Q: What does PBEsol give for gamma-stannous fluoride ((001) in-plane biaxial strain of -1%)?
A: The volume is 17 Å^3/atom.
When unstrained SnF2 (P212121) is measured, the volume is 18.11 Å³/atom (diffraction).

Task: estimate the rSCAN result for magnesium oxide (MgO) (Fm3̄m, #225).
Answer: volume 9 Å^3/atom
In experiments on it, the volume is 9.35 Å³/atom (300 K, diffraction).

Q: What does PET-OMat-S (machine-learned potential) give for Mo₂CoNiSi₂ (R3̄m, #166) (+1.5% [112̄0] uniaxial strain)?
A: The volume is 15 Å^3/atom.

Q: What does PBE give for Pt3In3Sn2 (Pmm2)?
A: The volume is 23 Å^3/atom.

Task: estimate the rigid-ion Morse (force field) result for tetragonal perovskite barium titanate ((001) in-plane biaxial strain of +0.5%) (remark: doubtful).
Answer: volume 13 Å^3/atom
Measurements on unstrained BaTiO3 (P4mm) find a volume of 12.86 Å³/atom (diffraction).

Q: What does PET-OMAD-S (machine-learned potential) give for Zr₂CN (R3̄m, #166)?
A: The volume is 12 Å^3/atom.

Task: estimate the SevenNet-0 (machine-learned potential) result for Al₃P₂As (P3m1, #156).
Answer: volume 22 Å^3/atom

Q: What does PBEsol give for B₄Ge (R3̄m, #166)?
A: The volume is 9 Å^3/atom.

Task: estimate the BLYP result for Na2SeO (P-6m2) (at 5 GPa).
Answer: volume 18 Å^3/atom

Q: What does PBE give for InGa2AlSb4 (Cm) (+1% uniaxial strain along [100])?
A: The volume is 32 Å^3/atom.

Q: What does PBEsol give for Cd3BiO8 (R-3m)?
A: The volume is 17 Å^3/atom.

Q: What does r2SCAN give for Zr₂CIn MAX phase (P6₃/mmc, #194)?
A: The volume is 18 Å^3/atom.

Q: What does MACE-MPA-0 (machine-learned potential) give for ScIn2GaO6 (R3) (+1.2% biaxial strain in the (0001) plane)?
A: The volume is 12 Å^3/atom.

Task: estimate the GFN1-xTB (tight binding) result for ordered Sn₀.₇₅Si₀.₂₅ (P3m1, #156).
Answer: volume 31 Å^3/atom

Task: estimate the PBE result for Na₄Sb₃Br₃ (Cm, #8).
Answer: volume 33 Å^3/atom

Task: estimate the PET-MAD-S 1.6 (machine-learned potential) result for cesium lead fluoride (CsPbF₃) (R3c, #161).
Answer: volume 22 Å^3/atom
Measurements on it find a volume of 21.84 Å³/atom (diffraction).